Computed values

Crystal & Symmetry & Case & Functional & Volume [Å³ per atom] & lab value \\
\hline
CdS5Zn4 & I-4m2 & - & PBE & 22 & - \\
B20 PtAl & P213 & at 6 GPa & r²SCAN & 14 & - \\
HfN3TiV & P3m1 & - & PBEsol & 10 & - \\
CNNbZr & R3m & - & SevenNet-l3i5 (machine-learned potential) & 12 & - \\
AsIn2P & I-42d & - & PBE & 28 & - \\
CuPt-ordered AsGa2P & R3m & pressure: 1 GPa & PET-OMat-S (machine-learned potential) & 22 & - \\
CuO & P63/mmc & pressure: 3 GPa & PBE+D3(BJ) & 12 & CuO (C2/c) at ambient pressure: volume = 10.13 Å³/atom (diffraction) \\
AuRb & Pm-3m & (001) plane strained biaxially by -4.5% & revPBE & 35 & unstrained AuRb (Pm-3m): volume = 34.41 Å³/atom (293 K, diffraction) \\
FeO3Tl & R-3c & (10-10) plane strained biaxially by -3% & PBE & 11 & unstrained FeO3Tl (Pnma): volume = 11.28 Å³/atom (diffraction) \\
TiZr & Pm-3m & - & PET-OMat-S (machine-learned potential) & 20 & - \\
Al2NP & P-6m2 & - & PBE+D3(BJ) & 19 & - \\
orthorhombic PtSi & - & (100) plane strained biaxially by +1% & PBEsol & 15 & unstrained PtSi (Pnma): volume = 14.79 Å³/atom (diffraction) \\
ilmenite-type GeMgO3 & - & pressure: 6 GPa & revPBE+D3(BJ) & 10 & GeMgO3 (R-3) at ambient pressure: volume = 9.67 Å³/atom (diffraction) \\
AsClMgZn & P3m1 & pressure: 3 GPa & PET-MAD-S 1.6 (machine-learned potential) & 22 & - \\
Ir11Ni & P-6m2 & -1.2% [1-100] uniaxial strain & GFN1-xTB (tight binding) & 15 & - \\
rock-salt SnTe & Fm-3m & - & PBEsol & 31 & volume = 31.45 Å³/atom (diffraction) \\
Mg2O6SiSn & R3 & (0001) plane strained biaxially by -1.5% & r²SCAN & 10 & - \\
simple cubic Bi & - & - & rev-vdW-DF2 & 35 & Bi (R-3m): volume = 35.07 Å³/atom (78 K, diffraction) \\
Zr3GeO8 & I-42m & - & MACE-MPA-0 (machine-learned potential) & 11 & volume = 10.91 Å³/atom (diffraction) \\
HfLi8O6 & R-3 & (0001) plane strained biaxially by +0.8% & PBEsol & 9 & - \\
GeSi & P-6m2 & - & SevenNet-0 (machine-learned potential) & 22 & - \\
Ge2SSe & R-3m & - & PET-OMat-S (machine-learned potential) & 21 & - \\
IrCoNiAl & F-43m & - & RPBE & 13 & - \\
Cu2GeSe4Zn & I-4 & -1% [110] uniaxial strain & PET-MAD-S 1.6 (machine-learned potential) & 22 & unstrained Cu2GeSe4Zn (I-42m): volume = 21.73 Å³/atom (diffraction) \\